DFT results

With hybrid DFT (HSE06), we obtain for Y4SnN5 (I4/m, #87) a theoretical band gap of 0.00 eV. In experiments on unstrained PdTe2 (P-3m1), the band gap is 0 eV (a metal, no gap). Calculations on 1T-PdTe2 ((10-10) plane strained biaxially by +3%) with hybrid DFT (HSE06) yield a theoretical band gap of 0.00 eV. Calculations on Rb2TeO2F4 (I4/m, #87) (under uniaxial strain of -0.75% in the [100] direction) with GW (G₀W₀@r²SCAN) yield a theoretical band gap of 7.48 eV. With hybrid DFT (HSE06), we obtain for Ta2MoSe4Te2 (P3m1, #156) (+4.5% (0001) biaxial strain, out-of-plane dimension fixed) a theoretical band gap of 0.00 eV. Calculations on BaCuO6I (P312, #149) with DFT (r2SCAN) yield a theoretical band gap of 0.00 eV. Calculations on BiTaSe4 (C2/m) (on the lattice of BiTaS4) with HSE06+D3(BJ) yield a theoretical band gap of 0.00 eV. Calculations on Rb2AsGeH (P2_1/m, #11) (in the unit cell of Rb2AsSnH) with DFT (LDA) yield a theoretical band gap of 0.00 eV. In experiments on C4H8N2O3 (P21) at ambient pressure, the optical gap is 4.95 eV (powder, 300 K, optical absorption onset). With DSH, we obtain for C4H8N2O3 (P21) (at 2 GPa) a theoretical band gap of 8.45 eV. With DFT-PBEsol, we obtain for Hg4Ag5 (I4/mmm, #139) (in the unit cell of Au4Ag5) a theoretical band gap of 0.00 eV. Calculations on CaAg2Sn2 (I4/mmm, #139) with hybrid DFT (HSE06) yield a theoretical band gap of 0.00 eV. Calculations on CuSe (I4/m, #87) (in the unit cell of AuSe) with DFT (r2SCAN) yield a theoretical band gap of 0.00 eV. In experiments on LaGaO3 (orthorhombic perovskite, Pnma), the band gap is 4.4 eV. With r²SCANh, we obtain for cubic perovskite LaGaO3 a theoretical band gap of 4.64 eV. Calculations on ZnSbSe2I (C2/m, #12) with DFT-PBEsol yield a theoretical band gap of 1.17 eV. Calculations on Hf2WCr2Mo (C2/m, #12) with rVV10 yield a theoretical band gap of 0.00 eV. Calculations on Li2SrGeSe4 (I-42m, #121) (pressure: 1 GPa) with hybrid DFT (HSE06) yield a theoretical band gap of 2.24 eV. With r²SCANh, we obtain for Cd8SeS3Te4 (C2, #5) a theoretical band gap of 1.65 eV. Calculations on TaMo2S5Te (P3m1, #156) with DFT (LDA) yield a theoretical band gap of 0.00 eV. Calculations on In2Al5GaTe4S4 (Cm, #8) (+3.6% (100) biaxial strain, out-of-plane dimension fixed) with HSE06+D3 yield a theoretical band gap of 0.97 eV. With DD-RSH-CAM, we obtain for ThSnSe3 (P2_1/m, #11) a theoretical band gap of 1.34 eV. With vdW-DF-C09, we obtain for Na2YSbTe4 (P2/m, #10) a theoretical band gap of 0.96 eV. Calculations on BaGe4O9 (P321) (+1.6% biaxial strain in the (11-20) plane) with r²SCAN+rVV10 yield a theoretical band gap of 3.95 eV. With hybrid DFT (HSE06), we obtain for Ba2Sr2Se3Te (Pmmm, #47) ((001) plane strained biaxially by +1%) a theoretical band gap of 2.68 eV. With DSH, we obtain for Al2TeS4 (C2/m, #12) ([010]–[100] shear strain: +1.5%) a theoretical band gap of 2.92 eV. With HSE03, we obtain for Hf4GaO8 (F-43m) (-1% biaxial strain in the (001) plane) a theoretical band gap of 0.00 eV. Calculations on PrAg3Sb2 (P-3m1) with DFT-PBEsol yield a theoretical band gap of 0.00 eV. Calculations on HfTaZr2Ge2 (P4mm, #99) with hybrid DFT (HSE06) yield a theoretical band gap of 0.00 eV. With HSEsol, we obtain for Ge3As2Sb (C2/m) (-1.5% biaxial strain in the (001) plane) a theoretical band gap of 0.49 eV. Calculations on Rb2K2CdBi2 (R-3m, #166) with DFT-PBEsol yield a theoretical band gap of 0.34 eV. With hybrid DFT (HSE06), we obtain for PbZrSi2O7 (C2) (on the lattice of CaZrSi2O7) a theoretical band gap of 5.00 eV. Measurements on unstrained BiNbO4 (phase not stated) find a band gap of 2.6 eV. With SCAN, we obtain for BiNbO4 (I4_1/a, #88) (in the unit cell of BiVO4) a theoretical band gap of 3.12 eV. With DFT-PBEsol, we obtain for ordered Ti0.5Hf2.5Ta2 (P4/mmm, #123) a theoretical band gap of 0.00 eV. Calculations on Pb2NbN3 (C2/c, #15) with hybrid DFT (HSE06) yield a theoretical band gap of 2.00 eV.